Computed values

Within r2SCAN meta-GGA, La3BiO7 (Cmcm) is found to have a mass density of 6.96 g/cc, an energy relative to the most stable decomposition products of -62 meV/atom and a cohesive energy of 6.02 eV atom⁻¹.

Cu4O3(O2) (P-4m2) was studied in DFT (PBEsol), where its average volume per atom equals 10.9 Å3/atom.

Within r2SCAN meta-GGA, Mn2Co2RhSb2 (P-4m2) is found to have a bulk modulus of 140 GPa.

NaCaHO (Cm) was studied in r2SCAN+rVV10, where its magnetic moment equals 0.00 μB/atom.

Within r2SCAN meta-GGA, Ti$_4$Au$_2$SiC$_2$ (R3m) is found to have a magnetic moment of 0.00 μB/atom.

SrCa$_3$Lu$_8$O$_{16}$ (P$\bar{4}$m2) was studied in r2SCAN+U, at the ground state's structure, where its estimated energy of the trivalent cerium 5d state below the bottom of the conduction band equals 0.04 eV.

Within the study of doping limits (r2SCAN+rVV10, against HSE06's band edges), SiSe$_2$ (C2/c) is found to have a p-type doping limit above the VBM of -0.93 eV and an upper limit of the Fermi level under n-type doping, measured down from the CBM of -0.56 eV.

MnAsO$_4$ (P2$_1$/c) was studied in r2SCAN meta-GGA, where its overpotential for the oxygen evolution reaction (OER) equals 0.77 V, its ΔG(OH* → O*) equals 2.00 eV, its OH* binding free energy ΔG_OH equals 1.26 eV and its abs(ΔG_O* − ΔG_OH* − 1.6 eV) equals 0.40 eV.

Bi2Ti2O7 (I-42d) was studied in DFT (PBEsol), where its magnetic moment equals 0.00 μB/atom.

The (01-12) surface of NaAgGa2O4 (P-3m1) was studied in the study of adsorption in HSE06 (starting from r2SCAN's structures) (remark: at this coverage), where its ΔE_H* (HSE06) equals 0.48 eV.

Within the study of doping limits (r2SCAN+rVV10, against HSE06's band edges), CuAl$_5$Te$_4$S$_4$ (P1) is found to have a p-type doping limit above the VBM of 0.93 eV, an upper limit of the Fermi level under n-type doping, measured down from the CBM of 0.97 eV and a doping limit (lesser of n-type and p-type) of 0.93 eV.

Within HSE06 hybrid DFT, BaMgO$_2$ (P3$_1$21) is found to have a magnetic moment of 0.00 μB/atom.

Cd$_2$BeO$_3$ (Cmc2$_1$) was studied in HSE06 hybrid DFT, where its average volume per atom equals 12.1 Å3/atom.

Within r2SCAN meta-GGA, RbIrO$_3$ (P6$_3$/mmc) is found to have a magnetic moment of 0.00 μB/atom.

Hf$_3$Sn$_2$B$_3$ (P$\bar{6}$m2) was studied in r2SCAN meta-GGA, where its mass density equals 10.95 g/cc, its energy relative to the most stable decomposition products equals 60 meV/atom, its cohesive energy equals 6.22 eV atom⁻¹ and its electronic density of states at the Fermi level N(E$_F$) equals 0.18 per eV per atom.

Within r2SCAN meta-GGA, RhIrCu$_2$ (P4/nmm) is found to have a formation energy from the elements of 0.01 eV atom⁻¹.

Within r2SCAN+U, NiCrO$_4$ (Cmcm) is found to have an average volume per atom of 11.6 Å3/atom. Experimentally, NiCrO4 (Cmcm) has a volume of 11.51 Å³/atom (diffraction).

MgV$_6$Cu$_7$ (C2/m) was studied in r2SCAN meta-GGA, where its shear modulus equals 51 GPa and its Young's modulus (Y) equals 137 GPa.

Within r2SCAN+rVV10, K3BiS3 (P213) is found to have a theoretical smallest valence-to-conduction band separation at the same k-point of 2.88 eV.

Within r2SCAN, with faces that a learned potential relaxed and DFT didn't, Hf$_4$Co$_2$N (Fd$\bar{3}$m) is found to have a 5 nm particle formation energy from slabs optimized with a machine learning potential rather than DFT of -0.484 eV atom⁻¹.

K$_2$Mo$_3$S$_4$ (R$\bar{3}$) was studied in HSE06 hybrid DFT, where its theoretical smallest valence-to-conduction band separation at the same k-point equals 0.98 eV and its theoretical band gap including spin-orbit coupling equals 0.81 eV.

Within r2SCAN meta-GGA, Ag$_6$Ti$_2$SnS$_9$ (R3) is found to have a formation energy from the elements of -0.62 eV atom⁻¹.

Within r2SCAN+U, Ni$_2$V$_2$O$_7$ (P2$_1$/c) is found to have an average volume per atom of 11.4 Å3/atom. In experiments on it, the volume is 11.33 Å³/atom (diffraction).

Within learned potential, on a structure that it relaxed and DFT didn't, a (010) slab of Ti$_2$NiPt (Pmmn) is found to have a MLIP adsorption energy of C (MLIP-relaxed structure, no DFT relaxation) of 1.48 eV, a MLIP adsorption energy of O (MLIP-relaxed structure, no DFT relaxation) of -1.65 eV and an E$_{ads}$(C) − E$_{ads}$(O) from an MLIP (MLIP-relaxed structure, no DFT relaxation) of 3.14 eV.

Sc$_2$As (P4/nmm) was studied in r2SCAN meta-GGA, where its bulk modulus equals 89 GPa.

Within HSE06 hybrid DFT, Sc$_3$AlN$_4$ (R$\bar{3}$m) is found to have a theoretical bandgap energy of 1.26 eV.

Li$_2$Si$_2$O$_5$ (Pbcm) was studied in r2SCAN meta-GGA, where its magnetic moment equals 0.00 μB/atom.

KCuZrSeS$_2$ (Cmcm) was studied in r2SCAN meta-GGA, where its formation energy from the elements equals -1.43 eV atom⁻¹.

A neutral O-site vacancy in InNbO$_4$ (P2/c) was studied in r2SCANh, where its change in total supercell magnetisation on introducing a vacancy equals 0.00 Bohr magnetons.

K3Na3Sb2O8 (P2) was studied in DFT (PBEsol), where its average volume per atom equals 14.2 Å3/atom.

The (211) surface of W3Ru2SiC (Fd-3m) was studied in r2SCAN meta-GGA, where its γ$_{surf}$ equals 2.74 J/m².

Na$_2$CaOs$_4$P$_4$ (I4/mmm) was studied in r2SCAN meta-GGA, where its mass density equals 8.47 g/cc, its energy relative to the most stable decomposition products equals 16 meV/atom, its cohesive energy equals 5.13 eV atom⁻¹ and its electronic density of states at the Fermi level N(E$_F$) equals 0.41 per eV per atom.